First-principles data

r²SCAN predicts that Ba(BH4)2 in Fm-3m has a volume of 9 Å³/atom.

HSE06 predicts that LiHgB3O6 in P2_1/c has a volume of 12 Å³/atom.

r²SCAN predicts that Ca3Al2Si4 in P-3m1 has a volume of 22 Å³/atom.

r²SCAN gives Ba2CuSi in P63/mmc a volume of 37 Å³/atom.

r²SCAN+rVV10 predicts that NaAs4O6Br in C2/m has a volume of 17 Å³/atom. When NaAs4O6Br (Pnma) is measured, the volume is 16.65 Å³/atom (diffraction).

r²SCAN+rVV10 predicts that PrRhCd2 in Fm-3m has a volume of 21 Å³/atom.

r²SCAN gives Lu3Y2In3 in Cmcm a volume of 28 Å³/atom.

r²SCAN+D4 predicts that ScOAt in Pmmn has a volume of 24 Å³/atom.